1T-Nb2CS2, isolated sheet, 3-layer-thick film
functional: PBE+rVV10L
density of electronic states g(E) within roughly 0.2 eV on either side of the Fermi level: 0.279 states/eV per atom

ScIr3, (111)-oriented slab, about 9 Å thick, with lanthanum in place of the outermost scandium
functional: rev-vdW-DF2
remark: doubtful
density of electronic states g(E) within roughly 0.2 eV on either side of the Fermi level: 0.825 states/eV per atom

rock-salt TaC (Fm-3m), (110) surface, 7.9 Å film
functional: optB88-vdW
density of electronic states g(E) within roughly 0.2 eV on either side of the Fermi level: 0.457 states/eV per atom

L10 FeNi (#123)
functional: AM05
density of electronic states g(E) within roughly 0.2 eV on either side of the Fermi level: 0.636 states/eV per atom
average electron speed at the Fermi level: 4.558 10⁵ m/s
spin polarization P close to the Fermi level: -30.16 %
largest local magnetic moment (spin contribution): 2.485 μB
expt.: Fe0.5Ni0.5 (alloy, Fm-3m): ordered moment = 2.6 μB (for Fe, neutron diffraction and magnetometry)

fluorite-type Al2Cu, (110) surface, thickness t = 6.1 Å
functional: rev-vdW-DF2
density of electronic states g(E) within roughly 0.2 eV on either side of the Fermi level: 0.439 states/eV per atom

Ni2In3 (P-3m1)
functional: PBEsol
density of electronic states g(E) within roughly 0.2 eV on either side of the Fermi level: 0.337 states/eV per atom

tetragonal ThPd2Si2 (#139), (100) surface, thickness t = 6.3 Å
functional: r2SCAN
density of electronic states g(E) within roughly 0.2 eV on either side of the Fermi level: 0.575 states/eV per atom

tetragonal WCoCuAl (#99)
functional: r2SCAN+rVV10
density of electronic states g(E) within roughly 0.2 eV on either side of the Fermi level: 0.487 states/eV per atom
average electron speed at the Fermi level: 4.095 10⁵ m/s

W3Mo (Immm), (010) surface, 4.5 Å film
functional: PBEsol
density of electronic states g(E) within roughly 0.2 eV on either side of the Fermi level: 0.959 states/eV per atom

tetragonal ordered AlSb0.5As0.5 (#99), isolated sheet, 2-layer-thick film
functional: LDA
density of electronic states g(E) within roughly 0.2 eV on either side of the Fermi level: 0.090 states/eV per atom

hexagonal NbSeTe (#186), isolated sheet, 3-layer-thick film
functional: LDA
density of electronic states g(E) within roughly 0.2 eV on either side of the Fermi level: 1.033 states/eV per atom

fluorite-type PtSn2, (111) surface, thickness t = 3.7 Å
functional: PBEsol
density of electronic states g(E) within roughly 0.2 eV on either side of the Fermi level: 0.714 states/eV per atom

ε-Ag3Sn (#59), (100) surface, thickness t = 9.8 Å
functional: PBEsol
density of electronic states g(E) within roughly 0.2 eV on either side of the Fermi level: 0.278 states/eV per atom

CoNi2Cu (Pmm2), (110) surface, 4.0 Å film
functional: WC
density of electronic states g(E) within roughly 0.2 eV on either side of the Fermi level: 1.218 states/eV per atom
spin polarization P close to the Fermi level: -70.84 %
largest local magnetic moment (spin contribution): 1.807 μB

orthorhombic Ti2Pd3 (#63), (001) surface, thickness t = 9.3 Å
functional: r2SCAN
density of electronic states g(E) within roughly 0.2 eV on either side of the Fermi level: 0.857 states/eV per atom

RuRhAl2 (P4/mmm), (110) surface, 8.4 Å film
functional: r2SCAN
density of electronic states g(E) within roughly 0.2 eV on either side of the Fermi level: 0.536 states/eV per atom

trigonal Hf2ZrC3 (#164), (10-10) surface, thickness t = 5.7 Å
functional: PBE
density of electronic states g(E) within roughly 0.2 eV on either side of the Fermi level: 0.669 states/eV per atom

PdNiGeSi (Pmc21), (010) surface, 6.1 Å film
functional: PBE
density of electronic states g(E) within roughly 0.2 eV on either side of the Fermi level: 0.532 states/eV per atom

Cu3Au-type PtNi3, (111) surface, thickness t = 6.2 Å
functional: LDA
density of electronic states g(E) within roughly 0.2 eV on either side of the Fermi level: 1.903 states/eV per atom
spin polarization P close to the Fermi level: -71.02 %
largest local magnetic moment (spin contribution): 0.752 μB

Cu (copper), (111) surface, thickness t = 16.8 Å
functional: PBE
density of electronic states g(E) within roughly 0.2 eV on either side of the Fermi level: 0.319 states/eV per atom

orthorhombic AuCuSn2 (#44), (010) surface, thickness t = 10.5 Å
functional: r2SCAN
density of electronic states g(E) within roughly 0.2 eV on either side of the Fermi level: 0.481 states/eV per atom

orthorhombic PtGe2 (platinum digermanide) (#58), (010) surface, thickness t = 12.6 Å
functional: PBE
density of electronic states g(E) within roughly 0.2 eV on either side of the Fermi level: 0.445 states/eV per atom

cubic dititanium carbide, (001) surface, thickness t = 4.3 Å
functional: PBE
density of electronic states g(E) within roughly 0.2 eV on either side of the Fermi level: 0.622 states/eV per atom

hexagonal ZnSnN2 (zinc tin nitride) (#187)
functional: LDA
remark: doubtful
density of electronic states g(E) within roughly 0.2 eV on either side of the Fermi level: 0.107 states/eV per atom

HfSeTe (P3m1), sheet, 1 layer
functional: PBEsol
density of electronic states g(E) within roughly 0.2 eV on either side of the Fermi level: 0.234 states/eV per atom

orthorhombic CSi2 (#74), (110) surface, thickness t = 11.3 Å
functional: r2SCAN
density of electronic states g(E) within roughly 0.2 eV on either side of the Fermi level: 0.205 states/eV per atom

rhombohedral TaS2 (tantalum disulphide) (#166)
functional: optB88-vdW
density of electronic states g(E) within roughly 0.2 eV on either side of the Fermi level: 0.543 states/eV per atom

AgCuAl2 (Pmmm), (110) surface, 4.1 Å film
functional: LDA
remark: doubtful
density of electronic states g(E) within roughly 0.2 eV on either side of the Fermi level: 0.407 states/eV per atom

rocksalt hafnium(IV) carbide (#225), (001) surface, thickness t = 6.9 Å
functional: LDA
density of electronic states g(E) within roughly 0.2 eV on either side of the Fermi level: 0.171 states/eV per atom

rhombohedral CoCu (#166)
functional: PBEsol
density of electronic states g(E) within roughly 0.2 eV on either side of the Fermi level: 0.995 states/eV per atom
average electron speed at the Fermi level: 3.395 10⁵ m/s
spin polarization P close to the Fermi level: -65.56 %
largest local magnetic moment (spin contribution): 1.566 μB

rocksalt holmium monobismuthide
functional: WC
density of electronic states g(E) within roughly 0.2 eV on either side of the Fermi level: 8.930 states/eV per atom
average electron speed at the Fermi level: 0.336 10⁵ m/s
spin polarization P close to the Fermi level: -96.00 %
largest local magnetic moment (spin contribution): 3.626 μB
expt.: ordered moment = 10.3 μB (tetragonally distorted rock-salt, antiferromagnetic, single crystal, for Ho, single-crystal neutron diffraction refinement)

orthorhombic ZrPtSi2 (#31), (010) surface, thickness t = 11.5 Å
functional: rev-vdW-DF2
density of electronic states g(E) within roughly 0.2 eV on either side of the Fermi level: 0.466 states/eV per atom